In experiments on Cs2CdGe3S8 (P212121), a = 7.419, b = 12.51, c = 17.084 Å (293 K, diffraction, on the paper's own axes).
Task: estimate the rVV10 result for Cs2CdGe3S8 (space group P212121, #19).
Answer: length of lattice vector a 7.476 Å, lattice constant b 12.189 Å and c 17.338 Å

In the lab, LaRhO3 (Pnma) shows a volume of 12.43 Å³/atom (294 K, diffraction).
Task: estimate the HSE06+D3 result for LaRhO3 (space group Pnma).
Answer: cell volume per atom 12.1 A^3/atom

When BiSCl (Pnma) is measured, the band gap is 1.9 eV (powder).
Q: What does G0W0 from HSE06 give for demicheleite-(Cl) (BiSCl) (space group Pnma) (on the r2SCAN+rVV10 structure)?
A: The calculated smallest direct gap is 3.07 eV.

In the lab, CrPt3 (Pm-3m) shows a volume of 14.52 Å³/atom (diffraction).
Task: estimate the revTPSS result for L12 CrPt3.
Answer: cell volume per atom 14.4 A^3/atom

Q: What does revPBE+D3 give for lithium metagermanate (space group Cmc21, #36)?
A: The formation energy from the elements is -1.99 eV atom⁻¹.

Experiment gives Tb3Fe5O12 (Ia-3d) a saturation moment per atom of 0.91 μB (garnet, 0 K).
Task: estimate the PBE result for TbIG (terbium iron garnet) (remark: 4f moments left out).
Answer: total magnetic moment per atom 0.25 Bohr magnetons per atom

Experiment gives La2O2(SO4) (C2/c) a Debye temperature of 360 K (powder, calorimetric, common value for Y, La and Eu compounds, +/-50 K, heat-pulse calorimetry).
Task: estimate the revPBE result for lanthanum oxysulfate (space group C2/c, #15).
Answer: longitudinal elastic wave velocity 5.06 km/s, shear sound velocity 2.49 km/s and TD 339 K

In the lab, NbF5 (C2/m) shows a formation enthalpy of -1813.8 kJ/mol (298 K).
Task: estimate the r²SCAN+D4 result for NbF5 (space group C2/m).
Answer: formation energy from the elements -3.36 eV atom⁻¹

As measured, CaO (Fm-3m) has a zone-centre TO phonon of 295 cm⁻¹.
Task: estimate the PET-MAD, harmonic, on a structure that the potential relaxed and DFT didn't result for rock-salt calcia.
Answer: TO phonon frequency at Γ 281 cm-1

Task: estimate the PBE+D3 result for Sc2Co intermetallic (space group I4/mcm, #140).
Answer: total magnetic moment per atom 0.00 Bohr magnetons per atom

When TiMn2 (P63/mmc) is measured, a = 4.832, c = 7.93 Å (C14).
Q: What does PBE give for TiMn2 Laves phase?
A: The length of lattice vector a is 4.731 Å and the c is 7.818 Å.

When ZrCl4 (P2/c) is measured, the formation enthalpy is -982 kJ/mol (298 K).
Task: estimate the RPBE result for zirconium(IV) chloride (space group P2/c, #13) (remark: it relaxed far from the starting structure).
Answer: formation energy from the elements -1.83 eV atom⁻¹

In experiments on LiTaO3 (R3c), the formation enthalpy is -1416 kJ/mol, or -2.935 eV/atom (rhombohedral, powder, 298 K, oxide melt solution calorimetry with thermochemical cycle).
Task: estimate the r²SCAN+rVV10 result for ferroelectric LiTaO3 (space group R3c).
Answer: formation energy from the elements -2.98 eV atom⁻¹

Measurements on YTiO3 (Pnma) find a highest zone-centre phonon of 650 cm⁻¹ (single crystal, 80 K, polarized Raman scattering).
Task: estimate the LAK result for GdFeO3-type YTiO3 (remark: without LO-TO splitting).
Answer: ω_max(Γ) 611 cm-1

As measured, Sb2S3 (Pnma) has a smallest direct gap of 1.72 eV (single crystal, optical absorption).
Task: estimate the r²SCAN0 result for stibnite Sb2S3 (space group Pnma) (on the r2SCAN+rVV10 structure).
Answer: calculated smallest direct gap 2.68 eV

Q: What does LDA give for ilmenite ferrous titanate (space group R-3, #148)?
A: The C33 is 301 GPa, the C44 is 66.1 GPa and the C66 is 81.5 GPa.

Q: What does optB86b-vdW give for Na3MoO4Cl (space group P4/nmm, #129)?
A: The formation energy from the elements is -2.16 eV atom⁻¹.

Q: What does revPBE+D3 give for barium zinc pyrophosphate (space group P-1, #2)?
A: The high-frequency dielectric constant is 3.01.

Task: estimate the r²SCAN0 result for CsSbS2 (space group P21/c, #14).
Answer: formation energy from the elements -0.89 eV atom⁻¹

As measured, GaP (F-43m) has a C44 of 71.43 GPa.
Q: What does MS2 give for zinc-blende gallium(III) phosphide?
A: The C33 is 139 GPa, the C44 is 72.2 GPa and the C66 is 72.2 GPa.

As measured, Pb2O3 (P21/c) has a formation enthalpy of -491.7 kJ/mol (298 K).
Task: estimate the HSEsol result for lead sesquioxide (space group P21/c, #14).
Answer: formation energy from the elements -0.94 eV atom⁻¹

Task: estimate the PBE+D3 result for triclinic copper(II) tungstate (space group P-1, #2).
Answer: C33 175 GPa, C44 70.0 GPa and C66 68.9 GPa

Q: What does RPBE give for ytterbium monotelluride (space group Fm-3m, #225)?
A: The G_iso is 24.4 GPa, the tensile modulus (isotropic) is 58.5 GPa, the Poisson's ratio (polycrystalline average) is 0.199, the C11 is 82.4 GPa, the C12 is 7.4 GPa and the C13 is 7.4 GPa.

In the lab, HfB2 (P6/mmm) shows a volume of 9.90 Å³/atom (diffraction).
Task: estimate the BLYP result for AlB2-type hafnium diboride (space group P6/mmm, #191).
Answer: cell volume per atom 10.2 A^3/atom